Q: What does DFT (LDA) give for Mn2Fe2N (Cmmm) (under uniaxial strain of -0.75% in the [001] direction)?
A: The net magnetization is 1.67 μB/atom.

Task: estimate the WC result for 2H Cu3Al martensite (remark: doubtful: it includes the strain energy of another functional's geometry).
Answer: energy per atom referenced to the Pmmm structure -52.40 meV/atom

Task: estimate the DFT-PBE result for TaNbC2 (P-6m2) ((11-20) in-plane biaxial strain of -1.2%).
Answer: a-axis lattice constant 3.034 Å, c lattice constant 5.683 Å, calculated density 10.81 g cm⁻³, average nearest-neighbor distance ⟨dNN⟩ 2.254 Å, minimum first-shell distance around C 2.253 Å and longest C–neighbour distance in the first coordination sphere 2.269 Å

Task: estimate the DFT-PBEsol result for ZrVSi (P4/nmm).
Answer: electronic DOS in a window of about ±0.2 eV centered on the Fermi energy 0.501 states/eV per atom

Q: What does optB86b-vdW give for PtTe (R-3m)?
A: The electronic DOS in a window of about ±0.2 eV centered on the Fermi energy is 0.475 states/eV per atom and the mean carrier speed at the Fermi energy is 8.393 10⁵ m/s.

Task: estimate the DFT-PBE result for a nanosheet of SnBiSbTe4 (both in-plane lattice constants changed by -3%).
Answer: electron affinity (EA) 3.94 eV

Task: estimate the SevenNet-l3i5 (machine-learned potential) result for Ba2Sc2CAs2 (P-6m2).
Answer: average volume per atom 26.9 Å3/atom

Q: What does DFT-r2SCAN give for NiAs-type CrTe (P63/mmc) (+2% uniaxial strain along [11-20])?
A: The net magnetization is 2.00 μB/atom.
In the lab, unstrained CrTe (P63/mmc) shows a saturation moment per atom of 1.25 μB (0 K).

Task: estimate the PET-MAD-S 1.6 (machine-learned potential) result for SrCd2S3 (Cmmm) (remark: without LO-TO splitting).
Answer: highest optical phonon frequency at Γ 304 1/cm

Task: estimate the PET-MAD-S 1.6 (machine-learned potential) result for hcp Ir (P6_3/mmc).
Answer: bulk modulus B0 280 GPa
Measurements on Ir (fcc, Fm-3m) find a bulk modulus of 355 GPa.

Task: estimate the PET-OMAD-S (machine-learned potential) result for GeBi2Se2Te2 (Pmm2).
Answer: heat of formation -0.13 eV atom⁻¹

Task: estimate the GW (G0W0 from PBEsol) result for wurtzite AlAs (under uniaxial strain of +0.75% in the [1-100] direction).
Answer: theoretical band gap Eg 2.25 eV
As measured, unstrained AlAs (zinc blende, F-43m) has a band gap of 2.15 eV (300 K, indirect).

Q: What does DFT (LDA) give for MnPS3 (C2/m) ((001) in-plane biaxial strain of -1.6%)?
A: The largest local magnetic moment (spin contribution) is 4.110 μB.
Experiment gives unstrained MnPS3 (C2/m) an ordered moment of 4.43 μB (for Mn, by neutron diffraction).

Task: estimate the DFT-PBE result for NaHZnP2O7 (P-1) (under uniaxial strain of +3% in the [100] direction).
Answer: theoretical band gap Eg 4.46 eV

Q: What does DFT (LDA) give for CuInF4 (C2/m) ((001) in-plane biaxial strain of -2.4%)?
A: The average volume per atom is 12.7 Å3/atom.

Task: estimate the PET-OMAD-S (machine-learned potential) result for HfCo2 (Fd-3m) (under 3 GPa).
Answer: lowest Γ-point phonon frequency excluding acoustic modes (imaginary reported as negative) 113.7 1/cm

Task: estimate the PBE+D3(BJ) result for KNbCl6 (F-43m).
Answer: arithmetic mean of the Voigt and Reuss shear moduli 4.76 GPa, Hill Young's modulus EH 12.65 GPa, energy per atom referenced to the P21 structure 4.44 meV/atom, Voigt-Reuss-Hill Poisson ratio ν_VRH 0.328, aggregate compressional wave velocity VP 2.772 km/s and shear sound speed (polycrystalline) 1.401 km/s

Q: What does PET-OMAD-S (machine-learned potential) give for In3Ga2AlAs6 (Cm)?
A: The lowest Γ-point phonon frequency excluding acoustic modes (imaginary reported as negative) is 40.45 1/cm.

Task: estimate the DFT-PBEsol result for GeSi3C3Sn (C2) ((001) in-plane biaxial strain of +3%) (remark: doubtful: the gap is so narrow that the bands may be inverted).
Answer: harmonic average of the effective mass of holes over crystal directions 0.475 mₑ

Task: estimate the rVV10 result for 3R graphite (C) (R-3m (form 1) before relaxation) (remark: doubtful).
Answer: c lattice constant 10.12 Å
In experiments on it, a = 2.461, c = 10.064 Å (graphite β, rhombohedral, 298 K).

Task: estimate the DFT (LDA) result for TlLi3H8N4 (I-4).
Answer: theoretical minimum direct band gap 1.568 eV

Q: What does DFT-r2SCAN give for dyscrasite (Ag3Sb) (Pmm2)?
A: The electronic DOS in a window of about ±0.2 eV centered on the Fermi energy is 0.272 states/eV per atom and the mean carrier speed at the Fermi energy is 8.905 10⁵ m/s.

Q: What does MACE-MPA-0 (machine-learned potential) give for L21 Co2FeAl?
A: The energy per atom referenced to the Cmcm structure is -31.65 meV/atom.

Task: estimate the DFT-r2SCAN result for W3Ge2Si4 (Fmm2) (remark: doubtful).
Answer: electronic DOS in a window of about ±0.2 eV centered on the Fermi energy 0.087 states/eV per atom

Q: What does DFT-PBEsol give for B27 TiSi (under uniaxial strain of +0.5% in the [010] direction)?
A: The electronic DOS in a window of about ±0.2 eV centered on the Fermi energy is 0.293 states/eV per atom, the total energy per atom referenced to zero strain is 0.221 meV/atom and the uniaxial stress (tension positive) is 1.101 GPa.

Task: estimate the vdW-DF-cx+U result for MgZnO2 (Cmmm) ((001) in-plane biaxial strain of +0.8%).
Answer: theoretical minimum direct band gap 2.435 eV
Measurements on MgZnO2 (alloy, P63mc) find a band gap of 4.5 eV (film).

Q: What does MACE-MPA-0 (machine-learned potential) give for Ca3Zn4As4 (Immm) (under 2.5 GPa)?
A: The average volume per atom is 20.4 Å3/atom.

Q: What does TPSS give for B11 TiAg (uniaxial ε_[100] = +1.5%, ε⊥ = 0)?
A: The electronic DOS in a window of about ±0.2 eV centered on the Fermi energy is 0.451 states/eV per atom, the mean carrier speed at the Fermi energy is 4.133 10⁵ m/s, the total energy per atom referenced to zero strain is 2.168 meV/atom and the uniaxial stress (tension positive) is 3.080 GPa.

Q: What does DFT (LDA) give for ScNbSe4 (P-6m2) (-1.2% biaxial strain in the (0001) plane)?
A: The electronic DOS in a window of about ±0.2 eV centered on the Fermi energy is 0.997 states/eV per atom.

Task: estimate the PET-OMAD-S (machine-learned potential) result for a sheet of PbF2.
Answer: average in-plane Young's modulus of the sheet 24.69 N/m

Task: estimate the DFT-PBEsol result for Hf4NbN5 (R-3m) (at the lattice parameters of Ti4NbN5).
Answer: electronic DOS in a window of about ±0.2 eV centered on the Fermi energy 0.282 states/eV per atom

Task: estimate the PBE+D3 result for Mg3PAs (Pmm2) (+2% biaxial strain in the (001) plane).
Answer: average volume per atom 23.6 Å3/atom